Calculations on TiSn2Se6 (space group P-3m1) with PBE+D3(BJ) yield a length of lattice vector a of 3.741 angstrom and a cell parameter along the c axis of 17.82 angstrom.

Calculations on a slab model of the (010) surface of PtSi (thickness t ≈ 7 Å) with PBE yield a length of lattice vector a of 5.656 angstrom, a b-axis length of 5.993 angstrom, a mean NN distance of 2.396 angstrom and a height difference Δz between the highest and lowest atoms of 5.423 angstrom.

Calculations on Sb substituting for Sn (8-fold site) in Co3Sn2S2 (space group R-3m) (25% Sb) with PBE yield a length of lattice vector a of 5.410 angstrom, a cell parameter along the c axis of 13.10 angstrom, an average distance from the dopant site to its 8 nearest neighbors of 2.748 angstrom and a lattice volume change on a per-atom basis of 0.346 %.

Calculations on As substituting for S (site 5 of 5) in Cd6S5Se (space group P3m1) (20% As) with PBEsol yield a length of lattice vector a of 4.129 angstrom, a cell parameter along the c axis of 20.95 angstrom, an average distance from the dopant site to its 4 nearest neighbors of 2.643 angstrom and a lattice volume change on a per-atom basis of 1.577 %.

With rev-vdW-DF2, we obtain for WMoS2Te2 (space group P3m1) a length of lattice vector a of 3.346 angstrom and a cell parameter along the c axis of 26.41 angstrom.

With PBE, we obtain for Cu on the Co site in C1b MnCoSb (1 in every 8 substituted) a length of lattice vector a of 5.848 angstrom, an average distance from the dopant site to its 8 nearest neighbors of 2.586 angstrom and a lattice volume change on a per-atom basis of 1.494 %.

When RhGe (P213) is measured, a = 4.859 Å (295 K, powder X-ray diffraction). Calculations on FeSi-type RhGe with r2SCAN yield a length of lattice vector a of 4.906 angstrom.

With PBEsol, we obtain for C on the As site in MgCuAs (space group P4/nmm) (1 in every 8 substituted) a length of lattice vector a of 3.880 angstrom, a cell parameter along the c axis of 6.208 angstrom, an average distance from the dopant site to its 9 nearest neighbors of 2.426 angstrom and a lattice volume change on a per-atom basis of -4.216 %.

Calculations on ordered Sc0.6In0.4N (space group Immm) with PBEsol yield a length of lattice vector a of 3.220 angstrom, a b-axis length of 4.567 angstrom, a cell parameter along the c axis of 16.01 angstrom, a density of 6.130 g/cm^3, a mean NN distance of 2.242 angstrom and a mean nearest-neighbour (NN) distance of indium for a coordination number of 6 of 2.300 angstrom.

With PBE, we obtain for HfTiN2 (space group P4/nmm) a length of lattice vector a of 3.125 angstrom, a cell parameter along the c axis of 8.832 angstrom, a density of 9.796 g/cm^3, a mean NN distance of 2.122 angstrom and a minimum nearest-neighbour distance of 2.062 angstrom.

With PBE, we obtain for L12 Ni3Pd a length of lattice vector a of 3.645 angstrom, a density of 9.685 g/cm^3, a mean NN distance of 2.578 angstrom and a minimum nearest-neighbour distance of 2.578 angstrom.

With PBEsol, we obtain for Cd2Zn6S7Se (space group P3m1) a length of lattice vector a of 3.883 angstrom and a cell parameter along the c axis of 25.65 angstrom.

With PBE+D3(BJ), we obtain for As substituting for Se (site 2 of 3) in WMoSSe3 (space group P3m1) (1 in 12) a length of lattice vector a of 3.256 angstrom, a cell parameter along the c axis of 12.42 angstrom, an average distance from the dopant site to its 3 nearest neighbors of 2.551 angstrom and a lattice volume change on a per-atom basis of -0.791 %.

In the lab, CeMn2Ge2 (I4/mmm) shows a = 4.135, c = 10.928 Å (ThCr2Si2 type, powder, X-ray diffraction). Calculations on CeMn2Ge2 (space group I4/mmm) with PBEsol yield a length of lattice vector a of 3.936 angstrom, a cell parameter along the c axis of 10.67 angstrom, a density of 7.941 g/cm^3, a mean NN distance of 2.532 angstrom and a minimum nearest-neighbour distance of 2.398 angstrom.

As measured, VSeO4 (P21/c) has a = 4.017, b = 9.788, c = 8.001 Å (on the paper's own axes). With r2SCAN, we obtain for VSeO4 (space group P21/c) a length of lattice vector a of 3.972 angstrom, a b-axis length of 9.804 angstrom and a cell parameter along the c axis of 8.050 angstrom.

Experimentally, Tl2PdCl4 (P4/mmm) has a = 7.163, c = 4.282 Å (diffraction). Calculations on Tl2PdCl4 (space group P4/mmm) with PBE yield a length of lattice vector a of 7.255 angstrom and a cell parameter along the c axis of 4.326 angstrom.